Calculated properties

With BLYP, we obtain for FeCo3 (Cmmm) (+1.5% uniaxial strain along [001]) a volume per atom of 12 Å³/atom. Calculations on PbHgTe2 (R-3m, rhombohedral) (under 1 GPa pressure) with vdW-DF-cx yield a volume per atom of 30 Å³/atom. With PET-MAD-S 1.6 (machine-learned potential), we obtain for NaZrAl4 (Pm, monoclinic) a volume per atom of 19 Å³/atom. Calculations on GeBiSbS4 (I-4m2, tetragonal) (under 4 GPa pressure) with DFT-PBEsol yield a volume per atom of 22 Å³/atom. Calculations on Hg2SeTe (R3m, rhombohedral) (under 6 GPa pressure) with MACE-MPA-0 (machine-learned potential) yield a volume per atom of 30 Å³/atom. Measurements on MgO (Fm-3m) find a volume of 9.35 Å³/atom (300 K, diffraction). Calculations on MgO (F-43m, cubic) with DFT-PBEsol yield a volume per atom of 12 Å³/atom. Calculations on CoAl5 (R-3c, rhombohedral) with DFT-PBEsol yield a volume per atom of 14 Å³/atom. Calculations on WMo3S8 (Pmm2, orthorhombic) (-1% isotropic strain within the (010) plane) with r2SCAN+D3(BJ) yield a volume per atom of 18 Å³/atom.